Td-tungsten telluride, two-dimensional (2D) nanosheet, 1-layer-thick film; PBE+D3(BJ); WF: 4.35 eV [experiment: WTe2 (Pmn21): work function 4.9 eV ((001) face, laser ARPES)]
cobalt ditelluride (CoTe2) in Pa-3, (110) slab, film 6.7 angstroms in thickness; LDA; WF: 4.96 eV
MnP-type palladium monogermanide, (100) slab, film 11.4 angstroms in thickness; GGA-PBE; WF: 4.61 eV
CoCu in P-3m1, (10-10) slab, film 6.4 angstroms in thickness; GGA-PBEsol; WF: 4.83 eV
1T-titanium diselenide, two-dimensional (2D) nanosheet, 4-layer-thick film; r2SCAN+D3(BJ); WF: 5.46 eV
TaWN2 in Imm2, (100) surface, 8.7 Å film; GGA-PBEsol; WF: 4.51 eV
D022 vanadium trialuminide, (100) slab, film 9.4 angstroms in thickness; GGA-PBE; WF: 4.40 eV
ZrTiTe4 in P2/m, sheet, 2 layers; PBE+D3(BJ); WF: 4.87 eV
CrWB2 in Amm2, (010) slab, film 7.6 angstroms in thickness; GGA-PBE (remark: doubtful); WF: 4.64 eV
SrGa4 in I4/mmm, (100) surface, 4.4 Å film; PBE+D3(BJ); WF: 3.84 eV
chromium tantalate (CrTaO4) in Cmmm, (010) slab, film 13.1 angstroms in thickness; GGA-PBE; WF: 5.10 eV
NiFe in R-3m, (10-10) slab, film 5.8 angstroms in thickness; GGA-PBE; WF: 4.55 eV
MnCuInAl in P4mm, (110) slab, film 8.4 angstroms in thickness; GGA-PBE; WF: 4.39 eV
MnCo2 in P-3m1, (0001) slab, film 17.6 angstroms in thickness; LDA (remark: doubtful); WF: 5.21 eV
MgTiNi2Bi2 in R3m, (11-20) slab, film 6.4 angstroms in thickness; GGA-PBEsol; WF: 4.27 eV
NbSiAs in P4/nmm, (100) surface, 8.8 Å film; PBE+SOC; WF: 4.49 eV